* MgPtCuIn [F-43m]: SG4 density of states within about 0.2 eV of the Fermi energy 0.294 states/eV per atom, mean magnitude of the group velocity on the Fermi surface 11.25 10⁵ m/s, isotropically averaged Drude plasma energy 7.782 eV, direction-averaged ρλ 9.166 10⁻¹⁶ Ω m²
* Mg6SSe2Te3 [Pm]: GGA-PBEsol formation energy -1.03 eV atom⁻¹
* InAl4Ga2P7 [Cm]: GGA-PBEsol (remark: doubtful) static dielectric constant ε_0 11.6
* Sc3MgN [Pm-3m]: HSE (remark: without LO-TO splitting) highest-frequency Γ mode without LO–TO splitting 392 cm^-1
* IrNiCo2Zr2 [C2/m]: HISS volume 14.2 Å³/atom
* CdAuKS2 [P2/c]: DFT-LDA formation energy -0.73 eV atom⁻¹
* Sn2AlCuO6 [R3], pressure: 8 GPa: r²SCAN volume 10.4 Å³/atom
* YLaLi2Se4 [P2/m]: GGA-PBEsol computed energy band gap 1.43 eV
* barium trisulfide [Aea2], +1.2% [010] uniaxial strain: DD-PBE0+SOC computed energy band gap 2.65 eV [lab value: BaS3 (P-421m): band gap 2.51 eV (nanostructure, diffuse reflectance)]
* ZrSn2Se6 [R-3], biaxial ε_∥ = -2.4%, (0001) plane: r²SCAN+D3(BJ) elastic strain energy 11.91 meV per atom, mean in-plane stress σ_∥ (positive = tensile) -3.138 GPa
* RuZrCl6 [P31m]: rVV10 effective mass of electrons 2.08 m_e
* Be2RbF5 [C2]: optB88-vdW computed energy band gap 7.39 eV